DFT results

alpha-strontium metatantalate, with r2SCAN cell and atomic positions | QSGW | calculated bandgap 6.49 eV; vs experiment: band gap 4.4 eV (orthorhombic)
cubic barium zirconium oxide | PBE (remark: the highest polar mode's) | zone-center TO phonon frequency 471 cm-1
manganese germanium phosphide chalcopyrite | PBE | a 5.547 Å | unit cell dimension c 10.581 Å
hexagonal Sc3In [P63/mmc] | AM05 | Sc spin magnetic moment ms 0.26 μ_B; vs experiment: ordered moment 0.045 μB (for Sc, zero-field magnetization extrapolated to T = 0)
NaBrO₃ (sodium bromate) [P2₁3, No. 198] | HSEsol | a 6.631 Å; vs experiment: a = 6.703 Å (cubic)
cotunnite-type calcium dihydride [Pnma, No. 62] | revPBE | enthalpy of formation -0.48 eV atom⁻¹; vs experiment: formation enthalpy -181 kJ/mol
MgCr₂O₄ (magnesium chromite) [Fd3̄m, No. 227] | optB88-vdW | enthalpy of formation -2.50 eV atom⁻¹; vs experiment: formation enthalpy -1771.1 kJ/mol (spinel, 298 K)
monoclinic aluminium molybdate | LDA | enthalpy of formation -2.55 eV atom⁻¹